{"formula": "MoPt2Se6", "sg": "C2/m", "xc": "mTASK", "magnetic moment per atom [μB per atom]": 0.24}
{"formula": "Nb2NiAl3 intermetallic", "sg": "P63/mmc", "case": "-1.2% equibiaxial strain in (10-10)", "xc": "AM05", "DOS within ~0.4 eV of EF [states/eV per atom]": 0.481}
{"formula": "CoAu2CuSn4 intermetallic", "sg": "P3m1", "xc": "r2SCAN", "unit cell dimension a [Å]": 4.140, "c [Å]": 10.79, "ρ_calc [g cm⁻³]": 10.28, "mean nearest-neighbour distance [Å]": 2.629}
{"formula": "delafossite copper indium oxide", "sg": "R-3m", "case": "shear strain of +2.25% between the [0001] and [11-20] directions", "xc": "vdW-DF-cx", "remark": "doubtful", "orientationally averaged effective hole mass (harmonic average) [mₑ]": 3.181}
{"formula": "Y3Sc3Al2N8", "sg": "R3m", "xc": "PBEsol", "remark": "doubtful: the gap is so narrow that the bands may be crossed or inverted", "calculated direct band gap [eV]": 0.764}
{"formula": "ordered Au3In0.5Al0.5", "sg": "P4/mmm", "xc": "HSE12s", "mean atomic volume [Å³/atom]": 17.7}
{"formula": "Fe3Pt2Pd5 intermetallic", "sg": "P4/mmm", "xc": "r2SCAN", "DOS within ~0.2 eV of EF [states/eV per atom]": 0.706, "spin polarization ratio near the Fermi energy [%]": -52.29, "maximum site-projected spin moment [μ_B]": 3.419}
{"formula": "MnS6F2", "sg": "C2/m", "case": "magnetic ordering: ferromagnetic", "xc": "r2SCAN+rVV10", "formation energy per atom [eV atom⁻¹]": -0.87}
{"formula": "dinickel boride (Ni2B)", "sg": "I4/mcm", "case": "+1% [001] uniaxial strain", "experimental value": "unstrained Ni2B (I4/mcm): volume 8.82 Å³/atom (diffraction)", "xc": "PBEsol", "mean atomic volume [Å³/atom]": 8.5}
{"formula": "Nb3SnC", "sg": "Cmcm", "case": "+2% biaxial strain in the (100) plane", "xc": "PBEsol", "remark": "doubtful", "DOS within ~0.2 eV of EF [states/eV per atom]": 0.684, "elastic strain energy [meV atom⁻¹]": 7.307}
{"formula": "YLaSi2O7", "sg": "C2", "case": "ordered C2 structure with 100% unlike-atom pairs", "xc": "r2SCAN", "mean atomic volume [Å³/atom]": 13.7}
{"formula": "FePtO3 (iron platinum oxide)", "sg": "Cmmm", "xc": "HSE06", "maximum site-projected spin moment [μ_B]": 3.716}
{"formula": "beta-dialuminium titanium pentaoxide", "sg": "Cmcm", "case": "under biaxial strain of +2.4% in the (001) plane, other dimensions fixed", "xc": "SevenNet-0 (machine-learned potential)", "elastic strain energy [meV atom⁻¹]": 16.25, "average in-plane stress (tensile positive) [GPa]": 9.790}
{"formula": "zinc blende mercury(II) selenide", "sg": "F-43m", "case": "shear strain of +1.5% between the [001] and [110] directions", "experimental value": "unstrained HgSe (F-43m): band gap 0.0 eV (zero-gap material)", "xc": "WC", "calculated band gap [eV]": 0.00}
{"formula": "Hg2Zn5S7 (mercury zinc sulfide)", "sg": "I-4m2", "case": "-3% equibiaxial strain in (001)", "xc": "Stillinger-Weber (force field)", "elastic strain energy [meV atom⁻¹]": 9.077, "average in-plane stress (tensile positive) [GPa]": -2.161}
{"formula": "Ir2PdSi2", "sg": "P4/mbm", "xc": "PBEsol", "DOS within ~0.2 eV of EF [states/eV per atom]": 0.335}